DFT results

BaSn5 in P6/mmm by CHGNet 0.3.0 (machine-learned potential) -> average volume per atom 33 Å3/atom
trigonal Cd<sub>3</sub>MgZn<sub>2</sub>O<sub>6</sub> in P31m, no. 157, +1% uniaxial strain along [11-20], other dimensions held by r2SCAN+D3(BJ)-ATM -> strain energy 0.634 meV atom⁻¹, stress along the uniaxial loading direction (positive for tension) 1.461 GPa
hexagonal HfTi<sub>5</sub>N<sub>6</sub> in P-6m2, no. 187 by MACE-MPA-0 (machine-learned potential) -> incompressibility 265 GPa
cubic ZnO in F-43m, no. 216 by LDA+U -> calculated smallest direct gap 1.228 eV [lab value: band gap = 3.27 eV (zinc blende)]
CuGaW2O8 in P2, +3% biaxial strain in the (001) plane, other dimensions held by DFT (PBEsol) -> calculated E<sub>g</sub> 0.5 eV
CuGaO2 in P3m1 by DFT (PBE) -> average volume per atom 13 Å3/atom [lab value: CuGaO2 (R-3m): volume = 11.32 Å³/atom (diffraction)]
cubic Li<sub>3</sub>Bi, -2.25% uniaxial strain along [111] by r2SCAN meta-GGA -> average volume per atom 19 Å3/atom
monoclinic Sb<sub>4</sub>S<sub>3</sub>Te<sub>3</sub> in C2/m, no. 12, +2.4% uniaxial strain along [001], other dimensions held by PBE+D3(BJ) -> mean distance to the closest neighbouring atom 2.782 Å, shortest bond length from S to its first coordination sphere 2.614 Å, maximum first-shell bond length around sulfur 3.142 Å
orthorhombic HfO<sub>2</sub> in Pbcn, no. 60 by DFT (PBE) -> calculated E<sub>g</sub> 4.8 eV [lab value: HfO2 (monoclinic, P21/c): band gap = 5.7 eV]
YLuSi2O7 in C2/c by mBJ -> orientationally averaged effective hole mass (harmonic average) 3.229 m₀
tetragonal InPS<sub>4</sub> in I-4, no. 82, -0.75% biaxial strain in the (100) plane by r2SCAN meta-GGA -> strain energy 0.430 meV atom⁻¹, mean biaxial stress (tension positive) -0.379 GPa
LuS in F-43m by PET-MAD-S 1.6 (machine-learned potential) -> average volume per atom 26 Å3/atom [lab value: LuS (Fm-3m): volume = 19.12 Å³/atom (diffraction)]
orthorhombic BaCuF<sub>4</sub> in Cmc2<sub>1</sub>, no. 36, -2% uniaxial strain along [001] by DFT (PBEsol) -> average DOS within approximately ±0.4 eV of the Fermi level 0.330 states/eV per atom, strain energy 1.262 meV atom⁻¹, stress along the uniaxial loading direction (positive for tension) -1.226 GPa
monoclinic GeSi<sub>11</sub> in Cm, no. 8, +1.2% biaxial strain in the (001) plane by optB88-vdW -> calculated smallest direct gap 1.006 eV
tetragonal Al<sub>3</sub>As<sub>2</sub>Sb in I-4m2, no. 119, +1.5% uniaxial strain along [001], other dimensions held by PBE+D3(BJ) -> orientationally averaged effective hole mass (harmonic average) 0.205 m₀
wurtzite SnC by GW (G0W0@PBE) -> calculated smallest direct gap 1.231 eV
BaSrTi2O6 in Pm, +2.4% biaxial strain in the (001) plane by DFT (PBE) -> average volume per atom 13 Å3/atom
TaPtS4 in P2/m, at 2 GPa by DFT (PBE) -> average DOS within approximately ±0.2 eV of the Fermi level 0.560 states/eV per atom
monoclinic LaYSc<sub>2</sub>O<sub>6</sub> in Pm, no. 6, at 1.5 GPa by SCAN (remark: doubtful) -> orientationally averaged effective hole mass (harmonic average) 2.325 m₀
V2Se5 in I4/mmm, at 3 GPa by DFT (PBEsol) -> lattice constant a 6.374 Å, c lattice constant 10.85 Å, crystal density 3.742 g/cc, mean distance to the closest neighbouring atom 2.266 Å, minimum nearest-neighbour distance for V 2.208 Å
CdZrO3 in R3c by SevenNet-0+D3(BJ) (machine-learned potential) -> incompressibility 162 GPa
layered perovskite Cs<sub>3</sub>Sb<sub>2</sub>Br<sub>9</sub> by DFT (PBE) -> lattice constant a 8.150 Å, c lattice constant 9.954 Å, crystal density 3.949 g/cc, mean distance to the closest neighbouring atom 3.045 Å, shortest bond length from Cs to its first coordination sphere 4.040 Å, maximum first-shell bond length around cesium 4.122 Å [lab value: a = 7.902, c = 9.712 Å (layered vacancy-ordered perovskite, 300 K, powder XRD)]
GeSe in P63mc, at 2 GPa by r2SCAN meta-GGA -> crystal density 4.649 g/cc, mean distance to the closest neighbouring atom 2.567 Å, minimum nearest-neighbour distance for Ge 2.567 Å [lab value: GeSe (orthorhombic, Pnma) at ambient pressure: density = 5.52 g/cm³]
trigonal Li<sub>3</sub>Ag<sub>3</sub>PAs in P3m1, no. 156, +0.5% uniaxial strain along [0001] by DFT (PBE) -> average DOS within approximately ±0.2 eV of the Fermi level 0.041 states/eV per atom